Task: estimate the PBEsol result for Cs2SiAsP [Ima2].
Answer: formation energy from the elements -0.5 eV atom⁻¹

Task: estimate the PBEsol result for LiC [Immm] (remark: without LO-TO splitting).
Answer: top zone-centre optical mode 1887 cm-1
In the lab, it shows a highest zone-centre phonon of 1872 cm⁻¹ (powder, Raman at room temperature).

Task: estimate the EAM (force field) result for TaNi5 [Cmmm] (-0.75% biaxial strain in the (001) plane).
Answer: wavenumber of the lowest-lying optical phonon at the Brillouin zone centre (negative if imaginary) 143.1 cm-1

Task: estimate the r2SCAN result for KLiCdS2 [P2/c].
Answer: me* 0.31 mₑ

Q: What does DSH give for InAl3As4 [P3m1] (on the lattice of InAl3P4)?
A: The theoretical energy band gap is 1.9 eV.

Task: estimate the HSE06+BSE result for TlSrFCl2 [P21/m] (on the lattice of TlCdFCl2).
Answer: ground-state direct-exciton binding energy 0.761 eV and 589 nm refractive index with excitonic contributions included 2.022

Task: estimate the MACE-MPA-0 (machine-learned potential) result for AgCuZnGeTe4 [I-4] (-0.75% biaxial strain in the (001) plane) (remark: without LO-TO splitting).
Answer: top zone-centre optical mode 193 cm-1

Q: What does PET-MAD-S 1.6 (machine-learned potential) give for Rb4KAgTe2H2 [I4/mmm]?
A: The incompressibility is 19 GPa.

Q: What does HSE06 give for BaBi2Al2O7 [R32] (+1.5% biaxial strain in the (0001) plane, other dimensions held)?
A: The wavenumber of the lowest-lying optical phonon at the Brillouin zone centre (negative if imaginary) is 34.84 cm-1.

Q: What does HSE06 give for PtZn3 [P4/mmm]?
A: The theoretical energy band gap is 0.0 eV.

Q: What does r²SCANh give for Hg2SiSeS3 [P1] (remark: doubtful: it includes the strain energy of another functional's geometry)?
A: The ΔH_mix relative to Hg2SiS4 (I-4) and Hg2SiSe4 (I-4) is 1.668 meV per atom.

Q: What does r²SCAN+D3(BJ) give for Au6TaNbS8 [P-4m2]?
A: The directionally averaged hole effective mass (harmonic mean) is 0.507 mₑ and the Γ-point frequency of the computational cell's topmost phonon branch is 379.7 cm-1.

Q: What does r2SCAN give for RhPt [P4/nmm] (remark: without LO-TO splitting)?
A: The top zone-centre optical mode is 234 cm-1.

Task: estimate the HISS result for VHfCN [I-4m2] (on the lattice of TiHfCN).
Answer: D(E) averaged from about 0.2 eV below to about 0.2 eV above EF 0.268 states/eV per atom

Q: What does AM05 give for Hf3Sb [Pm-3n] (on the lattice of Ti3Sb)?
A: The theoretical energy band gap is 0.0 eV.

Q: What does optB88-vdW give for Cu3SbS4 [P-43m] (-2.4% uniaxial strain along [111])?
A: The cell volume per atom is 20 A^3/atom.
When unstrained Cu3SbS4 (I-42m) is measured, the volume is 19.55 Å³/atom (diffraction).

Task: estimate the HSE06 result for In3GaAs4 [P-4m2] (+1.5% biaxial strain in the (110) plane, other dimensions held).
Answer: theoretical energy band gap 0.3 eV
In the lab, unstrained In3GaAs4 (alloy, F-43m) shows a band gap of 0.57 eV (13 K, photoluminescence).

Q: What does PET-OMat-S (machine-learned potential) give for Al3B2As5 [Imm2] (remark: without LO-TO splitting)?
A: The top zone-centre optical mode is 588 cm-1.

Q: What does HSE06 give for Li4CuNBrCl [Imm2] (+1% biaxial strain in the (010) plane)?
A: The theoretical energy band gap is 2.5 eV.

Task: estimate the TM result for ZrRh2Au [P4/mmm].
Answer: D(E) averaged from about 0.2 eV below to about 0.2 eV above EF 0.819 states/eV per atom and mean Fermi velocity ⟨vF⟩ 3.137 10⁵ m/s

Task: estimate the PBEsol result for Al3RhGa2 [Immm] (remark: without LO-TO splitting).
Answer: top zone-centre optical mode 335 cm-1

Q: What does rVV10 give for ZrSn2S3Se3 [P3m1] (-0.5% biaxial strain in the (0001) plane)?
A: The ΔE vs. the undeformed cell is 0.501 meV per atom and the direction-averaged in-plane stress σip (positive for tension) is -0.642 GPa.

Q: What does r2SCAN give for CaMg2As2O8 [P-3]?
A: The me* is 0.47 mₑ.

Task: estimate the PBEsol result for Al2Se2Te [I41md].
Answer: cell volume per atom 28 A^3/atom

Task: estimate the HSE06 result for Sr2Sc3InO8 [Cm] (+0.75% biaxial strain in the (100) plane) (remark: without LO-TO splitting).
Answer: top zone-centre optical mode 654 cm-1

Q: What does r2SCAN give for Rb2I2BrCl [Cm]?
A: The shortest center-to-vertex distance in the Rb coordination polyhedron is 3.344 Å and the maximum first-shell bond length around rubidium is 3.871 Å.

Q: What does HSE06 give for BaAu2 [P6/mmm] (remark: doubtful)?
A: The D(E) averaged from about 0.2 eV below to about 0.2 eV above EF is 0.304 states/eV per atom and the mean Fermi velocity ⟨vF⟩ is 7.187 10⁵ m/s.

Q: What does r2SCAN give for FrCsAgInCl6 [F-43m]?
A: The lattice constant a is 10.55 Å, the mass density is 4.477 g/cm3 and the mean nearest-neighbour distance is 2.799 Å.

Task: estimate the LDA result for MgCdGe2As4 [I-4] (at 2 GPa).
Answer: theoretical smallest valence-to-conduction band gap at the same k-point 0.276 eV

Q: What does HSE06 give for BaScLiSSe2 [Cmcm] (-1% biaxial strain in the (100) plane)?
A: The theoretical smallest valence-to-conduction band gap at the same k-point is 2.371 eV, the ΔE vs. the undeformed cell is 1.603 meV per atom and the direction-averaged in-plane stress σip (positive for tension) is -1.112 GPa.

Q: What does LDA give for VSi [P213]?
A: The D(E) averaged from about 0.2 eV below to about 0.2 eV above EF is 0.498 states/eV per atom.

Task: estimate the r2SCAN result for MoAl2Cu [Pmmm].
Answer: mass density 6.290 g/cm3, mean nearest-neighbour distance 2.648 Å, lattice constant a 2.781 Å, lattice parameter b 3.489 Å, unit cell dimension c 5.807 Å and avg. NN distance at the Al site (12 neighbors) 2.722 Å